Calculations on Sr₂CdAs₂ (Cmc2₁, #36) with DFT-HSE06 yield a cell volume per atom of 29.0 Å³/atom. In the lab, it shows a volume of 28.52 Å³/atom (150 K, diffraction). With linear response in PBEsol, we obtain for NaAu (R-3m, #166) an electron-phonon coupling strength of 0.28. Calculations on tetragonal LaNbO₄ with DFT-r2SCAN yield an E_f of -3.42 eV/atom. Calculations on Ca₂OF₂ (P-3m1, #164) with DFT-r2SCAN yield a net spin moment of 0.00 μB/atom. With DFT-PBEsol, we obtain for Cu₃Al (P6₃/mmc, #194) a ρph(300 K) along the most conductive axis of 3.33 μΩ·cm, an electrical resistivity anisotropy ratio (max/min) of 1.47, a ρph(77 K) from Ziman's resistivity formula of 0.59 μΩ·cm, a temperature coefficient of the phonon-limited resistivity at 300 K of 0.372 % per K, a Drude relaxation time at 300 K of 17.6 fs and a plasma frequency (PBEsol) of 8.13 eV. Calculations on CuBe₂ (Fd-3m, #227) with phonons alone in r²SCAN, at 300 K yield a r2SCAN electron mean free path at 300 K of 30.6 nm. Calculations on MgAuIn (P-62m, #189) with the learned potential PET-MAD, at its own relaxed structure and not DFT's yield a volume V after geometry optimisation with a machine-learned force field of 20.07 Å³/atom, a ML-potential energy of formation for structures optimised with the same potential of -0.425 eV/atom and an energy relative to competing phases from a machine-learning potential at its own optimized geometries of 2 meV atom⁻¹. Calculations on MnRhAs (P-62m, #189) with DFT-r2SCAN yield a largest atom-resolved magnetic moment of 3.94 μ_B, a spontaneous magnetization of 0.00 T, an unsigned degree of spin polarisation at EF of 0.0 % and a magnetic energy difference ΔE = E_other − EFM (lowest-energy other order) of -15 meV per magnetic atom. Experimentally, MnRhAs (P-62m) has an ordered moment of 3.55 μB (hexagonal Fe2P-type, for Mn, 6 K, neutron diffraction). Calculations on InS (Pbca, #61) with DFT-r2SCAN yield a mass density of 4.69 g/cc, a decomposition energy (negative if stable) of 8 meV atom⁻¹ and a cohesion energy of 3.37 eV/atom. Measurements on InS (Pnnm) find a density of 5.18 g/cm³. Calculations on CaSb₂ (P2₁/m, #11) with r²SCAN+rVV10, from the optical spectrum yield an intraband plasma frequency of 2.50 eV. Calculations on CuZn2GaTe4 (P-42m) with DFT-HSE06 yield a net spin moment of 0.00 μB/atom. Calculations on PtSe (P42/mmc) (temperature: 300) with Boltzmann equation in PET-MAD, on a structure that the potential relaxed and DFT didn't yield a MLIP-BTE fraction of phonon thermal conductivity arising from intermode tunneling at 300 K of 0.0 %, a fraction of the scattering of heat-carrying phonons arising from four-phonon (4ph) processes at 300 K in a Boltzmann transport calculation with a machine learning interatomic potential (MLIP) of 7 % and a phonon mean-free-path at a normalised accumulated thermal conductivity of 0.5 at 300 K (Peierls–Boltzmann equation, ML interatomic potential) of 164.2 nm. Calculations on LiNbO3-type ZnSnO₃ (R3c, #161) (start: r²SCAN) with GW (G0W0 from r²SCAN) yield a computed electronic band gap of 3.56 eV. Experimentally, ZnSnO3 (R3c) has a band gap of 3.4 eV. Calculations on Ni₃PbBiS₂ (R-3m, #166) with DFT-r2SCAN yield a net spin moment of 0.00 μB/atom. With a calculation of the electrons' pair interaction (RPA screening on LDA's bands), we obtain for Zr₄Nb₅WAl₂ (Amm2, #38) a screened Coulomb parameter N(EF)⟨W⟩_FS of 0.55. Calculations on Zn₂GaSbO₆ (R3, #146) with DFT-HSE06 yield a computed electronic band gap of 3.49 eV. Calculations on corundum-type V₂O₃ with r²SCAN+rVV10 yield a cell volume per atom of 9.8 Å³/atom. In the lab, it shows a volume of 9.88 Å³/atom (diffraction). With DFT-r2SCAN, we obtain for Hf₂IrH₂ (I4/mmm, #139) a mass density of 14.96 g/cc, a cohesion energy of 5.63 eV/atom and a total DOS at the Fermi energy of 0.514 per eV per atom. With DFT-r2SCAN, we obtain for Lu₂NiSn₆ (Cmmm, #65) an α_sol (flat surface) of 36 %, a LSPR quality factor −ε′/ε″ (λ = 633 nm) of 0.23, an optical reflectance for 633 nm light of 62 %, a light transmittance τv of a layer of thickness 10 nm under daylight illumination of 19 %, a polarization-dependent reflectance difference (633 nm) of 3 points and a ⟨ε2^inter⟩ (λ = 800–2500 nm) of 41.3. With DD-r²SCANH with spin-orbit coupling, we obtain for KLaHg2Se4 (P-3m1) a DD-r2SCANH minimum direct gap minus fundamental gap of 0.00 eV. Calculations on Tc2ZnSi2 (I4/mmm) with DFT-r2SCAN yield a net spin moment of 0.00 μB/atom. With DFT-r2SCAN, we obtain for ZrCuSiAs-type LaZnAsO (P4/nmm) a computed Kane energy parameter of the lowest vertical band-to-band transition of 0.00 eV and a computed offset of the absorption edge above Eg of 1.23 eV. Calculations on Cs₆Pd₅Se₁₂ (P-1, #2) with DFT-HSE06 yield a computed electronic band gap of 1.50 eV. With DFT-r2SCAN, we obtain for Ca₂RhH₆ (P4mm, #99) an E_f of -0.58 eV/atom.